DFT results

Within MACE-MPA-0 (machine-learned potential), Ni3SrB in Imma, No. 74 is found to have a volume of 15 Å³ per atom. Within r²SCAN, Ag2Pd5Te in I4mm, No. 107 is found to have a volume of 17 Å³ per atom. Pt3Pd3Ge8 in P2/m, No. 10 (P2/m-type order, 0% pairs of dissimilar atoms) was studied in PET-OMat-S (machine-learned potential), where its volume equals 18 Å³ per atom. CoHgC4N4Se4 in I-4, No. 82 was studied in r²SCAN (remark: doubtful: it relaxed to a cell whose proportions differ from the given one's by over 8%), where its volume equals 22 Å³ per atom. In the lab, it shows a volume of 21.00 Å³/atom (213 K, diffraction). Al6Ru2Mo in Fmmm, No. 69 was studied in r²SCAN, where its volume equals 14 Å³ per atom. ZnF2 in Fm-3m was studied in HSE06, where its volume equals 11 Å³ per atom. Experimentally, ZnF2 (P42/mnm) has a volume of 11.56 Å³/atom (293 K, diffraction). Within r²SCAN, hexagonal C40 titanium disilicide (under 3 GPa pressure) is found to have a volume of 14 Å³ per atom. As measured, TiSi2 (Fddd) at ambient pressure has a volume of 14.14 Å³/atom (diffraction). Within HSE06, Pb3C in Cmme, No. 67 is found to have a volume of 26 Å³ per atom. H3Se2 in P1 was studied in rev-vdW-DF2, where its volume equals 17 Å³ per atom. Within PET-OMAD-S (machine-learned potential), NiAs-type IrSn in P63/mmc is found to have a volume of 19 Å³ per atom. Experimentally, it has a volume of 19.05 Å³/atom (diffraction). Within LDA, ordered W0.75Mo0.25S2 in Imm2, No. 44 is found to have a volume of 17 Å³ per atom. Within PBEsol, Mg2AuAlTe4 in I-42m is found to have a volume of 31 Å³ per atom. Within r²SCAN, MnP-type molybdenum monoarsenide (ε_biax = -2% in the (001) plane) is found to have a volume of 16 Å³ per atom. cerium monosilicide in Pnma, No. 62 was studied in PBEsol, where its volume equals 22 Å³ per atom. Measurements on it find a volume of 24.42 Å³/atom (diffraction). ZnMg5S4Te2 in P3m1, No. 156 was studied in MS0, where its volume equals 26 Å³ per atom. Within PBEsol, PdPtSi2 in P21/m, No. 11 (ε_biax = +2.4% in the (010) plane) is found to have a volume of 15 Å³ per atom. Within MS2, β-CuCNS in R3m is found to have a volume of 17 Å³ per atom. In experiments on CuCNS (Pbca), the volume is 16.53 Å³/atom (diffraction). PtCoFe9Mn in P4mm, No. 99 was studied in PBEsol, where its volume equals 11 Å³ per atom. Zn2HgPbTe2Se2 in P1, No. 1 was studied in r²SCAN, where its volume equals 30 Å³ per atom. Within r²SCAN, Ir3Mn in Pm-3m, No. 221 is found to have a volume of 14 Å³ per atom. Within PBEsol, Ta2Se5 in C2/c, No. 15 is found to have a volume of 23 Å³ per atom. Within HISS, Mo5Nb2 in C2/m, No. 12 (ε_biax = -1.5% in the (001) plane) is found to have a volume of 16 Å³ per atom. Within r2SCAN+rVV10, MoCo4Ta5 in P4/mmm, No. 123 is found to have a volume of 14 Å³ per atom. Within PET-OMat-S (machine-learned potential), WCoNi2Ge2 in P4mm is found to have a volume of 13 Å³ per atom. Within AM05, IrTi in Pm-3m, No. 221 (under 4 GPa pressure) is found to have a volume of 14 Å³ per atom. In experiments on IrTi (P4/mmm) at ambient pressure, the volume is 14.74 Å³/atom (diffraction). C2H9N4O4P in Cc (at 3 GPa) was studied in r2SCAN+D4, where its volume equals 8 Å³ per atom. When C2H9N4O4P (Cc) at ambient pressure is measured, the volume is 9.31 Å³/atom (293 K, diffraction). Within r2SCAN-L, Cr5MgO8 in F-43m, No. 216 is found to have a volume of 11 Å³ per atom. Within MACE-MPA-0 (machine-learned potential), CdAuP in P63/mmc is found to have a volume of 21 Å³ per atom. Within PBEsol, CrTiH5 in Immm is found to have a volume of 9 Å³ per atom. Within r²SCAN, In5AuSc in P4/mmm, No. 123 (-3% [001] uniaxial strain) is found to have a volume of 23 Å³ per atom. In5SnSb2AsTe in P1 (+2% biaxial strain in the (001) plane) was studied in r²SCAN, where its volume equals 35 Å³ per atom. Within r²SCAN, Nb4Ta3Hf in Cmmm, No. 65 is found to have a volume of 18 Å³ per atom.